AlAsSe3 (space group C2/m, #12) by HISS -> computed maximum gap around the Fermi energy 1.870 eV, computed energy of the lowest unoccupied state relative to the highest occupied state 1.870 eV
LuAlB2O6 (space group R-3), N substituting for O, 1 in 24 by r2SCAN meta-GGA -> M_tot per cell 1 μB, maximum spin magnetic moment on a single atom 0.490 μB
ordered Sn0.25Si0.75 (space group Imm2, #44) by N12-SX -> computed band-gap energy 0.87 eV
Al4Zr2C5 (space group R-3m, #166), substitutional platinum impurity at the aluminum site (site 2 of 2), 6.25% Pt-doped by r2SCAN meta-GGA -> density of electronic states g(E) within roughly 0.4 eV on either side of the Fermi level 0.172 states/eV per atom
In4Ga3Sb7 (space group I-4m2, #119), neutral indium vacancy (site 2 of 2), 28-atom supercell by GGA-PBEsol -> computed energy of the lowest unoccupied state relative to the highest occupied state 0.000 eV
wurtzite-stannite copper zinc silicon selenide, substitutional tellurium impurity at the copper site, 1-in-8 replacement by HSE06 hybrid DFT -> computed energy of the lowest unoccupied state relative to the highest occupied state 0.000 eV
Ba3Pd2Zn4(110) (space group C2/m, #12), 8.3 Å slab by r2SCAN+SOC -> surface energy 0.69 J/m²
TiNiCu2, (010) surface slab, slab thickness of about 8 Å, indexed in the ordered cell, Cu atoms nearest the surface replaced with Co by r2SCAN meta-GGA (remark: doubtful) -> density of electronic states g(E) within roughly 0.2 eV on either side of the Fermi level 0.642 states/eV per atom, DOS spin polarization near E_F -13.26 %, maximum spin magnetic moment on a single atom 1.482 μB
CaAg6Ga4 (space group P-6m2, #187), substitutional tin impurity at the gallium site (9-fold site), 1-in-12 replacement by DFT-LDA -> density of electronic states g(E) within roughly 0.4 eV on either side of the Fermi level 0.354 states/eV per atom
HfSnS2 (space group R-3m, #166) by HSE06 hybrid DFT -> computed band-gap energy 0.00 eV
Cs2LiFeCl6 (space group Fm-3m), (110) surface, 14.1 Å film by r2SCAN+rVV10 (remark: not the ground state) -> maximum spin magnetic moment on a single atom 4.047 μB
copper selenate (CuSeO4) (space group C2/c, #15) by HSE06 hybrid DFT -> computed maximum gap around the Fermi energy 3.898 eV, computed energy of the lowest unoccupied state relative to the highest occupied state 3.898 eV, maximum spin magnetic moment on a single atom 0.771 μB; vs experimental value: CuSeO4 (Pnma): ordered moment 0.9 μB (for Cu, give or take 0.1, at 7.2 K, by neutron diffraction, on a powder)
ordered Sn0.625Ge0.375O (space group Pmm2, #25) by TM (remark: doubtful: it includes the strain energy of another functional's geometry) -> heat of formation -1.32 eV per atom
In6GaTe4Se3 (space group Cm) by HSE12s -> density of electronic states g(E) within roughly 0.4 eV on either side of the Fermi level 0.340 states/eV per atom
BaFeSi3(100) (space group I4mm, #107), 12.7 Å slab by HISS (remark: doubtful) -> work function Φ 3.07 eV
CsCl-type ruthenium aluminide, substitutional arsenic impurity at the ruthenium site, 12.5% As-doped by HSE06 hybrid DFT (remark: doubtful) -> density of electronic states g(E) within roughly 0.4 eV on either side of the Fermi level 0.326 states/eV per atom
In2Ga3PAs4 (space group Cm, #8), substitutional aluminum impurity at the indium site (next to 3 As and 1 P), 1-in-6 replacement by WC (remark: doubtful: it includes the strain energy of another functional's geometry) -> ΔE_sub -0.65 eV
ScAgS2 (space group P3m1, #156) by r2SCANh -> computed band-gap energy 2.55 eV
Al2NP (space group Pmn21, #31) by SevenNet-l3i5 (machine-learned potential) -> V/N 14.5 Å³ per atom
Nb2VN3 (space group R32, #155), neutral antisite vanadium on the niobium sublattice, 24-atom supercell by vdW-DF-cx -> density of electronic states g(E) within roughly 0.4 eV on either side of the Fermi level 0.208 states/eV per atom
L12 Fe3Ge, substitutional hafnium impurity at the iron site, 1-in-24 replacement by GGA-PBEsol -> density of electronic states g(E) within roughly 0.4 eV on either side of the Fermi level 0.982 states/eV per atom, DOS spin polarization near E_F -43.22 %, M_tot per cell 46.17 μB, maximum spin magnetic moment on a single atom 2.304 μB
CuAsSe(100) (space group Pnma, #62), 11.6 Å slab by optB88-vdW (remark: doubtful: it includes the strain energy of another functional's geometry) -> surface energy 0.53 J/m²
TaNi (space group P4/nmm), V substituting for Ta, 1 in 16 by MACE-MPA-0 (machine-learned potential) -> ΔE_sub 0.45 eV
Ca8N4Se (space group I-4m2, #119), neutral interstitial calcium, pure-element reservoirs, 26-atom supercell by PET-MAD-S 1.6 (machine-learned potential) -> energy of formation 1.06 eV